formula & symmetry & functional & result & observed \\
\hline
titanium osmium antimonide (Ti$_{14}$OsSb) & Pm$\bar{3}$m, No. 221 & DFT-r2SCAN & largest site-resolved magnetic moment 1.28 μB; net magnetization 0.09 T; magnitude of the spin polarisation P at the Fermi energy 8 % & - \\
ThAg₂F₆ & P6̄2m, No. 189 & DFT-r2SCAN & volume 14.3 Å³/atom & - \\
intermetallic Li$_{5}$CuIn$_{3}$ & P3m1, No. 156 & DFT-r2SCAN & ΔE$_{f}$ -0.30 eV per atom & - \\
lanthanum copper oxyselenide & P4/nmm, No. 129 & DFT-r2SCAN & volume 18.1 Å³/atom & volume = 18.19 Å³/atom (diffraction) \\
yttrium oxide bromide & R$\bar{3}$m, No. 166 & vdW-DF3-opt2 & ΔE$_{f}$ -3.09 eV per atom & - \\
intermetallic SrTl$_{2}$Al$_{2}$ & I4/mmm, No. 139 & r2SCAN+rVV10 & ΔE$_{f}$ -0.12 eV per atom & - \\
intermetallic Ti$_{5}$Ga$_{4}$ & P6$_{3}$/mcm, No. 193 & DFT-r2SCAN & volume 16.0 Å³/atom & volume = 16.21 Å³/atom (diffraction) \\
Sc$_{4}$B$_{3}$C & R$\bar{3}$m, No. 166 & DFT-r2SCAN & ΔE$_{f}$ -0.69 eV per atom & - \\